Simulation summary

With DFT-PBEsol, we obtain for a (100)-oriented ZrTi2In5 surface [I4/mmm, no. 139] (t_film = 10.6 Å) a DOS near EF (about ±0.2 eV) of 0.831 states/eV per atom.
Calculations on a nitrogen dopant on a carbon site (N_C) in Y2CS [P6_3/mmc, no. 194] (1/8 substitution) with hybrid DFT (HSE06) (remark: doubtful: it includes the strain energy of another functional's geometry) yield a substitutional energy of -2.61 eV.
Calculations on TiRuIr2O8 [Imm2, no. 44] with hybrid DFT (HSE06) yield a calculated energy band gap of 0.00 eV.
Calculations on a sulfur dopant on a selenium site (S_Se) (next to 2 Ti and 1 Zr) in a sheet of HfZrTi2Se8 (1/32 substitution) with DFT (r2SCAN) yield an a-axis lattice constant of 7.363 Å, a cell length b of 12.76 Å, a thickness excluding van der Waals radii of 3.136 Å, an avg. dopant–NN distance (3 neighbors) of 2.476 Å and an areal strain based on area per atom of -0.236 %.
Calculations on the (001) surface of YZn2Ge2 [Cmcm] (4.0 Å film) with DFT-PBEsol (remark: doubtful) yield a DOS near EF (about ±0.2 eV) of 0.363 states/eV per atom.
Calculations on a (110)-oriented ZrPtCuAl surface [F-43m, no. 216] (t_film = 8.9 Å) with DFT (r2SCAN) yield a DOS near EF (about ±0.2 eV) of 0.454 states/eV per atom.
With PBEsol+SOC, we obtain for a (100)-oriented NpOSe surface [P4/nmm, no. 129] (t_film = 3.8 Å) a net magnetization of 0.88 μB/atom.
Calculations on a neutral vacancy on the silicon sublattice (V_Si) (site 4 of 5) in MoSi5C6 [P3m1, no. 156] (48-atom supercell) with SCAN+rVV10 yield a DOS near EF (about ±0.4 eV) of 0.201 states/eV per atom.
With DFT (r2SCAN), we obtain for Mn21Au2C6 [R3m, no. 160] (dopants on mutually distant sites) (remark: doubtful: it includes the strain energy of another functional's geometry) an E_int of the pair (< 0 for attraction) of 0.801 eV.
Calculations on Hg4ZnCd5S6Te4 [Cm, no. 8] with hybrid DFT (HSE06) (remark: doubtful: it includes the strain energy of another functional's geometry) yield an energy relative to the composition-weighted average of Hg2Cd3S3Te2 and Hg2Zn3S3Te2 in their R3m forms of -9.847 meV per atom.
Calculations on the (11-20) surface of TaNiCu [P-6m2] (10.3 Å film) with DFT-PBEsol yield a calculated energy band gap of 0.00 eV.
With hybrid DFT (HSE06), we obtain for a (100)-oriented HgZnSe2 surface [Pna2_1, no. 33] (t_film = 10.7 Å) an ionisation energy of 6.04 eV.
With DFT (r2SCAN), we obtain for a (11-20)-oriented LaCuS2 surface [P3m1, no. 156] (t_film = 12.1 Å) an ionisation energy of 4.08 eV.
Calculations on CaIr2SiGe [P4/nmm, no. 129] with DFT-PBEsol yield a formation energy from the elements of -0.78 eV/atom.
Calculations on a chromium dopant on a titanium site (Cr_Ti) in CsCl-type TiCo (1/16 substitution) with DFT-PBEsol yield a substitutional energy of 1.08 eV.
Calculations on a hydrogen dopant on an oxygen site (H_O) in magnesium aluminate [I4_1/amd, no. 141] (1/16 substitution) with DFT-PBEsol (remark: doubtful: this method may have relaxed the cell to another structure than the given one) yield a M_tot per cell of 0.473 μ_B and a largest on-site spin moment of 0.024 μ_B.
Calculations on neutral interstitial copper (Cu_i) in MgZn5S4Se2 [Cm, no. 8] (24 atoms per supercell, pure elements as reference) with DFT-PBEsol yield a defect formation enthalpy ΔHf of 2.63 eV.
Calculations on a (10-10)-oriented film of Mn2Ge (about 14 Å thick, with nickel in place of the outermost manganese) with DFT-PBEsol yield a work function Φ of 4.89 eV.
Calculations on a neutral sulfur antisite on the selenium site (S_Se) (site 5 of 5) in Sn4Ge4SSe7 [Pm, no. 6] (32-atom supercell) with rev-vdW-DF2 yield a calculated largest energy gap near the Fermi level of 0.628 eV and a calculated electronic gap between occupied and empty levels of 0.628 eV.
Calculations on Y2ZnSn [P2_1/m, no. 11] with hybrid DFT (HSE06) (remark: doubtful: it includes the strain energy of another functional's geometry) yield a formation energy from the elements of -0.66 eV/atom.
Experiment gives Fe3Ga (Fm-3m) an ordered moment of 1.7 μB (for Fe). Calculations on D03 Fe3Ga with r2SCAN-L yield a spin polarization P close to the Fermi level of -50.09 % and a largest on-site spin moment of 2.473 μ_B.
Calculations on a zirconium dopant on a molybdenum site (Zr_Mo) in alpha-molybdenum trioxide [Pnma, no. 62] (25% Zr doping) with r2SCAN+rVV10 yield an a-axis lattice constant of 12.95 Å, a cell length b of 3.726 Å, a c of 4.125 Å, an avg. dopant–NN distance (4 neighbors) of 2.022 Å and a change in average atomic volume of 0.109 %.
With DFT-PBEsol, we obtain for CdZnSiGeAs4 [I-4] an aggregate shear-wave velocity VS of 2.606 km/s and a θD^el of 303.2 K.
Calculations on ZrTa7C4 [P3m1] with MACE-MPA-0 (machine-learned potential) yield an aggregate shear-wave velocity VS of 2.747 km/s and a θD^el of 379.2 K.
With DFT-PBEsol, we obtain for P substituting for B in Pd2B [Pnnm] (1 in 8) a DOS near EF (about ±0.4 eV) of 0.247 states/eV per atom.
Calculations on a copper dopant on a tantalum site (Cu_Ta) in Ba2LaTaO6 [R-3, no. 148] (1/4 substitution) with r2SCAN+rVV10 yield a calculated largest energy gap near the Fermi level of 2.970 eV and a calculated electronic gap between occupied and empty levels of 0.375 eV.
With hybrid DFT (HSE06), we obtain for a (010)-oriented Cs2Li3Br5 surface [C2/m, no. 12] (t_film = 8.7 Å) a calculated direct band gap of 5.335 eV.
Calculations on the (10-11) surface of ScCo6Ge6 [P6/mmm] (11.3 Å film) with HISS (remark: doubtful: it includes the strain energy of another functional's geometry) yield a specific surface energy of 2.04 J/m2.
Calculations on a (001)-oriented In2VO5 surface [Cmcm, no. 63] (t_film = 5.1 Å) with DFT (r2SCAN) yield a nearest-neighbor distance averaged over all atoms of 1.896 Å, a film thickness measured between the outermost atomic centers of 3.332 Å and a smallest interatomic separation of 1.722 Å.
Calculations on a tin dopant on a gallium site (Sn_Ga) (next to 3 Cu and 3 Ni) in Zr2Ni3CuGa2 [P3m1, no. 156] (1/8 substitution) with DFT (r2SCAN) yield a DOS near EF (about ±0.4 eV) of 0.517 states/eV per atom.
With HISS, we obtain for Nb substituting for Sn in ZnSnSb2 [I-42d] (1 in 8) a M_tot per cell of 1 μ_B and a largest on-site spin moment of 0.869 μ_B.
Measurements on Mg0.25Zn0.75O (alloy, wurtzite, P63mc) find a band gap of 3.8 eV (film, 300 K, optical absorption). With DFT (r2SCAN), we obtain for MgZn3O4 [Cmcm, no. 63] a calculated energy band gap of 1.92 eV.